Calculated properties

Q: What does r²SCAN give for Ga3NPAs (Imm2) (on the lattice of Al3NPAs)?
A: The lowest Γ-point phonon frequency excluding acoustic modes (imaginary reported as negative) is 79.33 1/cm.

Q: What does HSE06 give for Zr6RuIn2 (P-62m)?
A: The calculated bandgap energy is 0.0 eV.

Q: What does PBEsol give for MgMnNi₄Au₂N₂ (No. 139) (remark: not the ground state)?
A: The DOS within ~0.4 eV of EF is 0.606 states/eV per atom, the DOS spin polarization near EF is -11.03 %, the G_VRH is 72.85 GPa, the isotropic Young's modulus in the Voigt–Reuss–Hill (VRH) scheme is 194.3 GPa, the maximum zone-centre phonon frequency ω_max of the modelled cell is 626.0 1/cm and the largest atomic spin magnetic moment is 2.782 μB.

Q: What does PBEsol give for scheelite-type SrMoO₄ (No. 88) (biaxial ε∥ = +0.75%, (001) plane)?
A: The strain-induced change in total energy is 0.691 meV/atom and the avg. in-plane stress (+ = tension) is 1.013 GPa.

Q: What does optB86b-vdW give for TaMnIrNi (No. 47)?
A: The calculated bandgap energy is 0.0 eV.

Task: estimate the HSE06 result for Ta₂ZrTiSi₂ (No. 12).
Answer: cell volume per atom 17 A^3/atom

Q: What does rVV10 give for TeSe₂ (No. 5) ([010] axis strained uniaxially by -1%) (remark: doubtful: it relaxed to a cell whose proportions differ from the given one's by over 8%)?
A: The cell volume per atom is 29 A^3/atom.

Task: estimate the PBEsol result for Ba₄ZnCdAs₄ (No. 8).
Answer: reciprocal of the direction-averaged inverse hole effective mass 0.237 m₀, G_VRH 21.82 GPa, isotropic Young's modulus in the Voigt–Reuss–Hill (VRH) scheme 55.29 GPa, Poisson's ratio (Hill) 0.267 and longitudinal wave speed cL in a polycrystal 3.510 km/s

Q: What does HSE12 give for Lu₃AgO₆ (No. 2)?
A: The calculated bandgap energy is 2.9 eV.

Task: estimate the r²SCAN result for ScGe2SbSe2S3 (Cm) (remark: doubtful).
Answer: reciprocal of the direction-averaged inverse hole effective mass 0.203 m₀

Q: What does HISS give for Ba₃PtO₄ (No. 139)?
A: The calculated bandgap energy is 3.5 eV.

Q: What does LDA give for anatase TiO2 (I41/amd) (+1.6% biaxial strain in the (001) plane)?
A: The calculated bandgap energy is 1.9 eV.
Experiment gives unstrained TiO2 (anatase, I41/amd) a band gap of 3.23 eV.

Q: What does r²SCAN give for anhydrite (CaSO₄) (No. 63) (remark: without LO-TO splitting)?
A: The ω_max(Γ) is 1152 1/cm.
Experimentally, CaSO4 (Cmcm) has a highest zone-centre phonon of 1160 cm⁻¹ (Raman).

Task: estimate the PBEsol result for TaNi₆Zn (No. 187).
Answer: cell volume per atom 11 A^3/atom

Q: What does PBEsol give for BaSrMgWO₆ (No. 216)?
A: The calculated smallest direct gap is 2.920 eV.

Q: What does r²SCAN give for Mg₄N₂Se (No. 63) (remark: without LO-TO splitting)?
A: The ω_max(Γ) is 632 1/cm.

Task: estimate the PBEsol result for HfGeN₂O (No. 107).
Answer: cell volume per atom 15 A^3/atom

Task: estimate the PBEsol result for Fe₂CuAl₃ (No. 123).
Answer: isotropic aggregate VS 3.963 km/s and θD from the mean sound velocity 575.3 K

Task: estimate the PET-OMAD-S (machine-learned potential) result for VZn₂Al (No. 123) (at the lattice parameters of NbZn₂Al) (remark: without LO-TO splitting).
Answer: ω_max(Γ) 290 1/cm

Q: What does HSE06 give for CsRbPdS₂ (No. 44)?
A: The cell volume per atom is 28 A^3/atom.

Task: estimate the N12-SX result for Al (No. 191).
Answer: calculated bandgap energy 0.0 eV
In the lab, Al (phase not stated) shows a band gap of 0 eV (a metal, no gap).

Task: estimate the PBEsol result for GeTiO₄ (No. 65).
Answer: K0 227 GPa

Task: estimate the r²SCAN result for Al₃PSb₂ (No. 119) (external pressure of 1.5 GPa).
Answer: lattice parameter a 4.173 angstrom, lattice parameter c 17.68 angstrom, D_calc 3.835 g/cm³, mean nearest-neighbour distance 2.526 angstrom, distance from phosphorus to the closest atom in its first coordination shell 2.433 angstrom and distance from phosphorus to the furthest atom in its first coordination sphere 2.433 angstrom

Q: What does PET-MAD-S 1.6 (machine-learned potential) give for GeTaSi2C3Sn (Cm) (remark: without LO-TO splitting)?
A: The ω_max(Γ) is 760 1/cm.

Q: What does PBEsol give for Mg3N2 (R-3c) (at 8 GPa)?
A: The lowest Γ-point phonon frequency excluding acoustic modes (imaginary reported as negative) is 229.3 1/cm, the direction-averaged lattice contribution to the thermal conductivity at 300 K is 19.21 W/(m·K), the lattice thermal conductivity perpendicular to the c axis at 300 K is 18.71 W/(m·K), the c-axis phonon thermal conductivity κph at T = 300 K is 20.21 W/(m·K) and the κl,avg (300 K, no isotope scattering) is 20.08 W/(m·K).

Q: What does r²SCAN give for GaB₂NAs₂ (No. 156) (remark: without LO-TO splitting)?
A: The ω_max(Γ) is 898 1/cm.

Task: estimate the PBEsol+DMFT result for CaTiIr2Ge (I-4m2).
Answer: maximum dynamically screened moment of a d shell in the paramagnetic state 0.103 μB, largest instantaneous d-shell magnetic moment 1.574 μB and m*/m_band 1.049

Task: estimate the vdW-DF3-opt2 result for Cd3Sn2Se4Te (R3m).
Answer: DOS within ~0.2 eV of EF 0.199 states/eV per atom

Task: estimate the HISS+SOC result for SnTe (No. 62).
Answer: calculated bandgap energy 0.5 eV
In experiments on SnTe (Fm-3m), the band gap is 0.18 eV.

Q: What does LAK give for HfAuIn (No. 216)?
A: The E_f is -0.4 eV atom⁻¹.

Task: estimate the HSE12s result for HfZrAg₂Cu₂Al₂ (No. 115).
Answer: DOS within ~0.2 eV of EF 0.306 states/eV per atom

Q: What does optB88-vdW give for CaRhP (I41md)?
A: The DOS within ~0.2 eV of EF is 0.467 states/eV per atom.